First-principles data

orthorhombic chromium aluminum boride Cr₃AlB₄ (space group Pmmm, #47), under uniaxial strain of -1.5% in the [010] direction / DFT-PBEsol / atomic volume: 8.4 Å3/atom; vs measured: unstrained Cr3AlB4 (Pmmm): volume = 8.83 Å³/atom (diffraction)